Simulation summary

Task: estimate the MACE-MPA-0 (machine-learned potential) result for TaNb2C3 (P-3m1) (+1.6% biaxial strain in (0001), no Poisson relaxation).
Answer: energy relative to the unstrained structure 13.68 meV atom⁻¹ and direction-averaged in-plane stress σ_ip (positive for tension) 11.57 GPa

Task: estimate the optB88-vdW result for TiO2-II (Pbcn).
Answer: V/N 10.4 A^3/atom
Experiment gives TiO2 (P42/mnm) a volume of 10.38 Å³/atom (diffraction).

Q: What does DFT (PBEsol) give for In2CS (P3m1)?
A: The bulk modulus is 73 GPa.

Q: What does DFT (PBE) give for K3Cl2Br (P-6m2) (25% unlike-species pairs, P-6m2 ordering)?
A: The enthalpy of formation is -1.91 eV atom⁻¹.

Q: What does DFT-LDA give for antifluorite Mg2Ge (Fm-3m)?
A: The m_e* is 0.22 m_0.
Measurements on it find an electron mass of 0.18 m_e (CaF2 type, lowest conduction subband at X).

Task: estimate the DFT (PBE) result for cubic BSb.
Answer: isotropic Poisson ratio (VRH) 0.168, estimated Vickers hardness (empirical correlation) 12.65 GPa, longitudinal acoustic velocity (polycrystalline average) 5.926 km s⁻¹, polycrystalline transverse sound velocity 3.743 km s⁻¹ and elastic-constant Debye temperature T_D 464.4 K

Task: estimate the DFT (PBE) result for Pb4HfZrSn2O12 (Amm2) (+1% (100) biaxial strain) (remark: doubtful: it includes the strain energy of another functional's geometry).
Answer: energy relative to the unstrained structure -5.343 meV atom⁻¹

Task: estimate the HSE06 hybrid DFT result for SnI4 (P-43m).
Answer: calculated E_g^dir 1.862 eV
Measurements on SnI4 (Pa-3) find an optical gap of 2.6 eV (film, UV-vis absorption).

Task: estimate the HSE06@PBE result for Zr2S3Se (P-3m1).
Answer: calculated E_g^dir 2.093 eV

Task: estimate the r2SCAN meta-GGA result for KNbF3 (Pm-3m) (12 GPa).
Answer: electronic density of states near the Fermi level (within about 0.2 eV) 0.983 states/eV per atom

Task: estimate the PBE+rVV10L result for Ga2Pb (Fd-3m) (remark: doubtful: it includes the strain energy of another functional's geometry).
Answer: enthalpy of formation 0.02 eV atom⁻¹

Task: estimate the SevenNet-0 (machine-learned potential) result for RbKAl2F8 (Cmmm) (remark: without LO-TO splitting).
Answer: highest phonon wavenumber at q = 0 (without LO–TO splitting) 634 cm-1

Q: What does DFT-LDA give for Ga2AlN2Sb (P3m1) (remark: without LO-TO splitting)?
A: The highest phonon wavenumber at q = 0 (without LO–TO splitting) is 666 cm-1.

Task: estimate the revPBE result for ZrO2 (P42/nmc) (-1% (001) biaxial strain).
Answer: calculated E_g^dir 4.248 eV
In experiments on ZrO2 (tetragonal, P42/nmc), the smallest direct gap is 5.87 eV (film, nanostructure, 5 nm layers in Al2O3 nanolaminate, Al2O3 absorption subtracted, optical transmission and reflection).

Q: What does MACE-MPA-0 (machine-learned potential) give for EuTiO2S (P4/mmm) (remark: without LO-TO splitting)?
A: The highest phonon wavenumber at q = 0 (without LO–TO splitting) is 407 cm-1.

Q: What does LAK give for L12 TiAl3?
A: The electronic density of states near the Fermi level (within about 0.2 eV) is 0.528 states/eV per atom and the mean magnitude of the group velocity on the Fermi surface is 5.563 10⁵ m/s.

Task: estimate the PET-MAD-S 1.6 (machine-learned potential) result for Chevrel-phase NaMo6Se8 (-2.4% (0001) biaxial strain).
Answer: energy relative to the unstrained structure 4.749 meV atom⁻¹ and direction-averaged in-plane stress σ_ip (positive for tension) -1.516 GPa

Q: What does DFT (PBEsol) give for Cd2ZnF6 (Immm)?
A: The enthalpy of formation is -2.14 eV atom⁻¹.

Task: estimate the PET-OMat-S+D3(BJ) (machine-learned potential) result for ordered Mg0.5Zn0.5O (R3m) (+2% (0001) biaxial strain).
Answer: energy relative to the unstrained structure 7.045 meV atom⁻¹ and direction-averaged in-plane stress σ_ip (positive for tension) 4.697 GPa

Task: estimate the DFT-LDA result for YSc4GaN6 (P4mm) (-1% uniaxial deformation along [001]).
Answer: calculated band gap E_g 0.00 eV

Task: estimate the WC result for RbGaTe2 (P63/mmc).
Answer: V/N 32.2 A^3/atom

Q: What does DFT (PBE) give for LaFe5Sn (P63/mmc)?
A: The V/N is 15.9 A^3/atom.

Q: What does DFT (PBE) give for a two-dimensional (2D) nanosheet of Zr3S5Te?
A: The ionisation energy is 5.91 eV.

Task: estimate the PBE0@PBE result for Ga2O3 (R-3) (-1.2% uniaxial strain along [0001]).
Answer: calculated E_g^dir 5.329 eV
Experiment gives unstrained Ga2O3 (β, C2/m) a smallest direct gap of 4.9 eV (ARPES).